Within AM05, Ca₂Ni₃As (R3̄m) is found to have a DOS within ~0.2 eV of EF of 0.573 states/eV per atom.
TiSn₂S₄Se₂ (P3̄m1) was studied in r2SCAN+D3(BJ), where its formation enthalpy equals -0.81 eV atom⁻¹.
Measurements on unstrained TiAu (Pm-3m) find a volume of 17.23 Å³/atom (diffraction). B11 TiAu (P4/nmm) (+0.8% uniaxial strain along [001]) was studied in DFT (PBEsol), where its V/N equals 16.4 Å³/atom.
Within MACE-MPA-0 (machine-learned potential), Rh₂NiAg₃ (C2/m) is found to have a bulk elastic modulus of 143 GPa.